First-principles data

crystal & space group & system & method & remark & result & experiment \\
\hline
Cu4PdSn & C2 & - & GGA-PBEsol & - & cell volume per atom 13.5 A^3/atom & - \\
MoPt4Ni3 & I4/mmm & at 3 GPa & GGA-PBEsol & - & cell volume per atom 13.2 A^3/atom & - \\
1:2 ordered perovskite barium cobalt tantalate & - & - & r²SCAN & - & cell volume per atom 13.6 A^3/atom & - \\
CoCu2Pt2Pd4 & Imm2 & - & LDA & - & mean density of states in a window of roughly ±0.2 eV centred on E$_{F}$ 1.173 states/eV per atom; spin polarization ratio near the Fermi energy -49.98 %; largest atomic spin magnetic moment 1.913 μB & - \\
Rh$_{3}$Zn & Imm2 & -0.75% biaxial strain in the (100) plane & GGA-PBEsol & - & cell volume per atom 13.3 A^3/atom & - \\
BiIn$_{2}$Ni$_{3}$ & P6/mmm & - & HSE & - & calculated bandgap 0.00 eV & - \\
ordered Sc$_{0.2}$Al$_{0.8}$N & Imm2 & - & HSE & - & calculated bandgap 4.00 eV & Sc0.2Al0.8N (wurtzite, P63mc): band gap = 5.4 eV (film, optical absorption) \\
post-perovskite magnesium metagermanate & - & at 4 GPa & HSE & - & calculated E$_{g}$^dir 5.053 eV & MgGeO3 (Pbca) at ambient pressure: optical gap = 5.68 eV (polycrystal, 295 K, diffuse reflectance) \\
Ta2ReS4Se2 & P3m1 & - & SevenNet-0 (machine-learned potential) & doubtful: it includes the strain energy of another functional's geometry & formation enthalpy -0.74 eV atom⁻¹ & - \\
ordered Mo$_{0.5}$W$_{0.5}$SiC$_{2}$ & P3m1 & - & PBEsol+DMFT & - & maximum PM-phase persistent d-shell moment 0.201 μB; highest instantaneous on-site magnetic moment of the d electrons 1.748 μB; quasiparticle mass enhancement factor m*/m$_{b}$ 1.076 & - \\
NbIr2 & Fd-3m & - & PET-OMat-S (machine-learned potential) & - & cell volume per atom 16.3 A^3/atom & - \\
Ba$_{4}$O$_{12}$Ru$_{2}$TaZr & R-3m & -1% biaxial strain in the (0001) plane & r²SCAN & - & perpendicular strain ε$_{⊥}$ along the (0001) normal 0.721 % & - \\
Pd$_{5}$Si$_{2}$ & C2/c & at 2 GPa & r²SCAN-L & - & mean density of states in a window of roughly ±0.4 eV centred on E$_{F}$ 0.321 states/eV per atom & - \\
tungsten monocarbide (WC) & P6$_{3}$/mmc & - & BLYP & - & cell volume per atom 11.0 A^3/atom & WC (P-6m2): volume = 10.38 Å³/atom (diffraction) \\
Ag$_{7}$Cu & Fmmm & - & PBEsol+D3(BJ) & doubtful: it includes the strain energy of another functional's geometry & formation enthalpy 0.06 eV atom⁻¹ & - \\
Ag$_{2}$HgSSnTe$_{3}$ & Cm & - & PET-OMat-S (machine-learned potential) & - & minimum optical phonon frequency ω$_{min}$ at the Γ point (imaginary modes negative) 16.03 cm⁻¹ & - \\